Computed values

MoGe₂O₆ (C2/c, monoclinic) by r2SCAN meta-GGA → volume per atom 13.3 Å3/atom
RbAuO₂ (P2₁/m, monoclinic) by HSE06 hybrid DFT → volume per atom 22.2 Å3/atom; vs lab value: RbAuO2 (Cmcm): volume = 20.89 Å³/atom (diffraction)
MnCo₅ (Amm2, orthorhombic) by SevenNet-l3i5 (machine-learned potential) → volume per atom 10.5 Å3/atom
IrSbTe (P2₁3, cubic) by DFT-LDA → volume per atom 21.9 Å3/atom
BaCaAu2In2 (C2/m) by MACE-MPA-0 (machine-learned potential) → volume per atom 28.2 Å3/atom
Ti4AuC2Sb (P-6m2) by r2SCAN meta-GGA → volume per atom 14.4 Å3/atom
SnGe₂SSe₅ (Cm, monoclinic) by PET-MAD-S 1.6+D3(BJ) (machine-learned potential) → volume per atom 23.4 Å3/atom
Y₇ScO₁₂ (Pm, monoclinic) by r2SCAN meta-GGA → volume per atom 12.6 Å3/atom
hexagonal Gd₂O₃ by rigid-ion Morse (force field) → volume per atom 14.9 Å3/atom; vs lab value: Gd2O3 (Ia-3): volume = 15.70 Å³/atom (diffraction)
NaAuC₂ (P4/mmm, tetragonal) by DFT (PBEsol) → volume per atom 17.9 Å3/atom
TaAg₅Pt₃ (Imm2, orthorhombic) by r2SCAN meta-GGA → volume per atom 16.7 Å3/atom
GeBiSbSe₄ (Pm, monoclinic) by r²SCAN+rVV10 → volume per atom 26.7 Å3/atom
Au₂Cu (Pnma, orthorhombic) by MACE-MPA-0 (machine-learned potential) → volume per atom 16.2 Å3/atom
HgZn₄SSe₄ (F222, orthorhombic) by optPBE-vdW → volume per atom 24.5 Å3/atom
Mn₃VCr₃Ru (Pmmm, orthorhombic) by DFT (PBEsol) (remark: doubtful) → volume per atom 11.7 Å3/atom
NbMo₃Co₃ (P6̄m2, hexagonal) by SOGGA → volume per atom 13.1 Å3/atom
Ni₂As (Fm3̄m, cubic) by MACE-MPA-0 (machine-learned potential) → volume per atom 13.7 Å3/atom
CaSb₂F₁₂ (P1̄, triclinic) by r²SCAN+rVV10 → volume per atom 14.2 Å3/atom
In₁₂C₂PN₃ (P1, triclinic) by r2SCAN meta-GGA → volume per atom 18.4 Å3/atom
CuAgV₂O₆ (Immm, orthorhombic) by PET-MAD-S 1.6 (machine-learned potential) → volume per atom 9.8 Å3/atom
CsTaSBr₄ (C2, monoclinic) by DFT (PBEsol) → volume per atom 32.1 Å3/atom
SrRhAs (P2₁3, cubic) by r²SCAN+SOC → volume per atom 23.2 Å3/atom
double perovskite La₂MnNiO₆ (P2₁/c, monoclinic) by r2SCAN meta-GGA → volume per atom 11.6 Å3/atom
ZnAlAsS (Cm, monoclinic) by r2SCAN meta-GGA → volume per atom 21.2 Å3/atom